DFT results

DD-r2SCANH with spin-orbit coupling gives CsLiSO4 in P63, hexagonal a lowest direct band-to-band transition energy minus band gap in DD-r2SCANH of 0.02 eV. r2SCAN+U gives MnOF in Pmn21, orthorhombic a current spin polarization along the optimal direction of 0.0 %, a maximum altermagnetic spin splitting of 0.00 eV, an avg. altermagnetic splitting ΔE_avg of 0.000 eV and an energy of the lowest non-altermagnetic order relative to the lowest altermagnetic order of -68.0 meV per magnetic atom. DFT (PBE) predicts that Cs4KAu5 in R-3m, rhombohedral has a volume per atom of 48.7 A^3/atom. DFT (PBE) predicts that TmAu in Cmcm (remark: 4f moments left out) has a net magnetization of 0.00 Bohr magnetons per atom. DFT (PBE) gives BOI in P63/m, hexagonal a net magnetization of 0.00 Bohr magnetons per atom. r2SCAN meta-GGA gives Rb2NaLaSb2 in P-4m2, tetragonal a net magnetization of 0.00 Bohr magnetons per atom. r2SCAN+rVV10 predicts that BaBi2O4 in P4/mmm, tetragonal has a heat of formation of -1.71 eV per atom. r2SCAN meta-GGA gives Sr3CoMnO7 in I4mm, tetragonal a volume per atom of 12.2 A^3/atom. r2SCAN+rVV10 predicts that CaI2 in Fd-3m has a theoretical density of 3.98 g cm⁻³, an energy above the lowest-energy combination of other phases of -700 meV atom⁻¹ and a cohesive energy (E_coh) of 3.55 eV per atom. In the lab, CaI2 (P-3m1) shows a density of 3.96 g/cm³ (288 to 298 K) and a cohesive energy of 3.18 eV per atom (heats of formation). r2SCAN meta-GGA gives Y3Sn in I-4, tetragonal a volume per atom of 30.8 A^3/atom. DFT (PBE) gives β-Mn2V2O7 in C2/m a maximum on-site magnetic moment of 3.81 Bohr magnetons, a μ0M of 0.00 T and a lowest energy among non-FM spin configurations, referenced to FM of -19 meV per magnetic atom. Experimentally, Mn2V2O7 (alpha, triclinic, P-1) has an ordered moment of 5.19 μB (single crystal, for Mn, 4 K, single-crystal neutron diffraction refinement). r2SCAN meta-GGA predicts that FeAl(PO4)2 in C2, monoclinic has a net magnetization of 0.00 Bohr magnetons per atom. r2SCAN meta-GGA gives RuIrCu2Zn4 in Amm2, orthorhombic a net magnetization of 0.00 Bohr magnetons per atom. r2SCAN meta-GGA predicts that CrO3 in Ama2, orthorhombic has a volume per atom of 14.7 A^3/atom. When it is measured, the volume is 14.71 Å³/atom (diffraction). DFT (PBE) gives rhombohedral Bi in R-3m a net magnetization of 0.00 Bohr magnetons per atom. DFT (PBEsol) predicts that YRh2Ge2 in I4/mmm, tetragonal has an isochoric thermal pressure coefficient γV at room temperature calculated with PBEsol of 4.18 MPa/K.